First-principles data

compound, symmetry, method, result, experiment
full-Heusler Ni2TiSn, -, MS2, lattice constant a 6.047 Å, a = 6.09 Å
hcp Tm, P63/mmc, r2SCAN+D3, lattice constant a 3.506 Å; lattice constant c 5.622 Å, "a = 3.53, c = 5.58 Å (hcp)"